Q: What does r²SCAN+rVV10 give for Zn₁₁Mg₃O₁₄ (P3)?
A: The crystallographic density D_x is 5.15 g/cm^3, the energy relative to competing phases is 27 meV per atom and the cohesive energy E_c is 4.21 eV per atom.

Task: estimate the r2SCAN meta-GGA result for Ta29AsN50 (Cm).
Answer: crystallographic density D_x 9.80 g/cm^3, energy relative to competing phases 31 meV per atom and cohesive energy E_c 7.11 eV per atom

Task: estimate the HSE06 hybrid DFT result for Ba₁₆OSe₁₅ (Im3̄m).
Answer: E_f -2.3 eV per atom

Q: What does MS2 give for strontium dioxide (SrO₂) (I4/mmm)?
A: The mean atomic volume is 14 Å³/atom.
In experiments on it, the volume is 13.76 Å³/atom (diffraction).